AlAs, (110) film, about 10 Å thick, with P for the outermost As by rSCAN → ionization energy 5.73 eV
HfTiSi2C4 (space group P3m1), (11-20) surface, 8.1 Å film by DFT-PBE → ionization energy 4.02 eV
Cd2SeTe(11-20) slab (space group P3m1, trigonal), 8.8 Å thick film by DFT-PBEsol → ionization energy 5.54 eV
InBP2(11-20) slab (space group R3m, rhombohedral), 3.7 Å thick film by DFT-PBE → ionization energy 5.37 eV
AuKCl4(100) slab (space group I4/mcm, tetragonal), 10.6 Å thick film by HSE06@PBE → ionization energy 7.97 eV
BiSb3Te3Se3, sheet by DFT-r2SCAN → ionization energy 5.17 eV
ZnCdTe2, (110) film, roughly 9 angstroms thick by revPBE → ionization energy 5.14 eV
LiNbO3-type TaLiO3(11-20) slab, 7.7 Å thick film by DFT-PBE → ionization energy 6.91 eV
BiTeI (space group P3m1, trigonal), sheet, 2-layer by HSEsol (remark: doubtful) → ionization energy 5.52 eV
m-ZrO2(001) slab, 10.3 Å thick film by DFT-PBE → ionization energy 7.00 eV
AlGaNP(11-20) slab (space group P3m1, trigonal), 8.7 Å thick film by DFT (LDA) → ionization energy 5.15 eV
MgHg3ZnTe5 (space group Imm2), (100) surface, 9.1 Å film by DFT-PBEsol → ionization energy 5.11 eV
GeSSe, sheet by HSE06@PBE (remark: doubtful) → ionization energy 6.49 eV
CdCl2, indium atom occupying a cadmium lattice site (In_{Cd}) in a sheet, x_In = 25% by DFT-r2SCAN (remark: doubtful) → ionization energy 5.18 eV
Al3Ga2As5(100) slab (space group I-4m2, tetragonal), 4.1 Å thick film by PBE+D3(BJ) → ionization energy 5.40 eV
Janus SnSSe (space group P3m1), sheet, 2 layers by PBE+D3(BJ) (remark: doubtful) → ionization energy 6.34 eV
SrBaPI(11-20) slab (space group R3m, rhombohedral), 6.9 Å thick film by DFT (LDA) → ionization energy 3.28 eV
SnMg2SiN4(100) slab (space group I-4, tetragonal), 9.4 Å thick film by DFT (LDA) → ionization energy 5.58 eV
Al5P2As3(010) slab (space group Cm, monoclinic), 5.9 Å thick film by revPBE+D3(BJ) → ionization energy 5.37 eV
Sb4Se3Te3 (space group C2/m, monoclinic), sheet, 1 monolayer by PBE+D3 → ionization energy 4.80 eV
Ga2BaAs2(010) slab (space group P21/c, monoclinic), 9.9 Å thick film by BLYP+D3 → ionization energy 2.82 eV
AlIn4P2As3(11-20) slab (space group R3m, rhombohedral), 8.5 Å thick film by DFT-PBE → ionization energy 5.12 eV
WSSe (space group P-3m1, trigonal), sheet, 4-layer by r2SCAN+D3(BJ) → ionization energy 4.68 eV
ZnTe (space group F-43m), (110) surface, 8.6 Å film by LDA+U → ionization energy 5.53 eV; vs experiment: ionisation energy = 5.76 eV ((110) face)